DFT results

GFN1-xTB (tight binding) predicts that tetragonal cobalt nickel silicide CoNiSi₄ [P4/mmm] (-1% uniaxial strain along [001]) (remark: without LO-TO splitting) has a highest zone-center phonon frequency of 352 cm-1.

PBEsol predicts that tetragonal Ni₂PrB₂C [I4/mmm] (+1.2% biaxial strain in the (110) plane) has a lattice constant a of 3.600 Å, a lattice constant c of 10.19 Å, a density of 7.343 g/cm³, a mean distance to the nearest neighbour of 1.865 Å, a shortest distance from B to its first shell of neighbours of 1.502 Å and a longest distance from B to its first shell of neighbours of 1.502 Å. In experiments on unstrained Ni2PrB2C (I4/mmm), a = 3.707 Å (polycrystal, 295 K, neutron powder diffraction).